Ga₇N₅P₂ in I-4m2
functional: PET-OMAD-S (machine-learned potential)
cell volume per atom: 14 A^3/atom

SnSiGe₂ in Amm2
functional: DFT-r2SCAN
cell volume per atom: 25 A^3/atom

Cr₄AgZnS₈ in F-43m
functional: r²SCAN+rVV10
near-Fermi-level density of states (DOS, window half-width ≈ 0.4 eV): 0.321 states/eV per atom
near-E_F spin polarization: 71.18 %
maximum local spin moment: 2.839 Bohr magnetons

trirutile iron tellurate
functional: DFT-r2SCAN
cell volume per atom: 11 A^3/atom
expt.: volume 10.71 Å³/atom (diffraction)

PtAu₄Cu₃ in Pmmm
functional: DFT-PBEsol
B_0: 183 GPa

CClN in I4mm, at 1.5 GPa
functional: RS-DDH
computed direct gap E_g,dir: 8.783 eV

BaCaHgAs₂ in Cmc2₁
functional: DFT-HSE06
formation energy from the elements: -1.1 eV per atom

HgPb3Se2Te2 in Cmmm
functional: GFN1-xTB (tight binding)
lowest optical-branch frequency at the BZ center (negative for an imaginary mode): -35.82 1/cm

BaAl₂HfO₆ in P4/mmm
functional: DFT-HSE06
computed direct gap E_g,dir: 4.020 eV

CsCrTe2 in R3m, +0.5% biaxial strain in the (0001) plane
functional: DFT-r2SCAN
computed E_gap: 0.6 eV

W₂C (ditungsten carbide) in Pnma
functional: DFT-r2SCAN
cell volume per atom: 12 A^3/atom

WRu₂Zn in P4/mmm
functional: PET-OMat-S (machine-learned potential)
Voigt–Reuss–Hill shear modulus: 89.30 GPa
VRH-averaged elastic modulus E: 235.8 GPa
elastic constant C11: 300.1 GPa
elastic constant C12: 202.5 GPa
elastic constant C13: 164.9 GPa
elastic constant C33: 304.8 GPa

Ti₃VO₈ in Immm, +1.5% biaxial strain in the (100) plane
functional: SevenNet-0 (machine-learned potential)
cell volume per atom: 11 A^3/atom

SnB₂VO₆ in R-3, -2.4% uniaxial strain along [0001], other dimensions held
functional: DFT-r2SCAN
maximum local spin moment: 1.076 Bohr magnetons
energy difference ΔE with respect to the unstrained lattice: 2.841 meV per atom
uniaxial tensile stress (negative in compression): -2.982 GPa

In₄NAs₃ in P3m1, +3% uniaxial strain along [0001]
functional: DFT-PBEsol
cell volume per atom: 25 A^3/atom

NbW₃S₄Te₄ in Pm
functional: rev-vdW-DF2
formation energy from the elements: -0.5 eV per atom

Ba₂CoAgN in P4/mmm
functional: PET-OMat-S (machine-learned potential)
remark: without LO-TO splitting
ω_max(Γ): 717 1/cm

Y6AlN7 in I4/mmm
functional: DFT-r2SCAN
cell volume per atom: 14 A^3/atom

CsCl-type barium sulfide
functional: DFT-HSE06
cell volume per atom: 28 A^3/atom
expt.: BaS (Fm-3m): volume 32.58 Å³/atom (diffraction)

Sb₃Ga₃N₅As in P3m1, +1% biaxial strain in the (0001) plane, other dimensions held
functional: rev-vdW-DF2
near-Fermi-level density of states (DOS, window half-width ≈ 0.4 eV): 0.257 states/eV per atom
energy difference ΔE with respect to the unstrained lattice: 2.277 meV per atom
mean biaxial stress (tension positive): 2.167 GPa

Fe₆In₂SnSb in P-6m2, spins ferromagnetic
functional: EV93
near-Fermi-level density of states (DOS, window half-width ≈ 0.4 eV): 0.844 states/eV per atom
near-E_F spin polarization: -53.28 %
maximum local spin moment: 2.682 Bohr magnetons

Sc₂Co₄MgZn in Amm2
functional: DFT (LDA)
computed E_gap: 0.0 eV

Ag₃Ni₂F₇ in I4/mmm, at 16 GPa
functional: PBEsol+DMFT
maximum long-time d-shell magnetic moment in the paramagnetic phase: 1.909 Bohr magnetons
largest instantaneous d-shell moment m_inst: 1.932 Bohr magnetons

Pu3Sn in P4mm, +1.5% biaxial strain in the (100) plane, other dimensions held
functional: DFT-r2SCAN
magnetization M: 0.0 μ_B/atom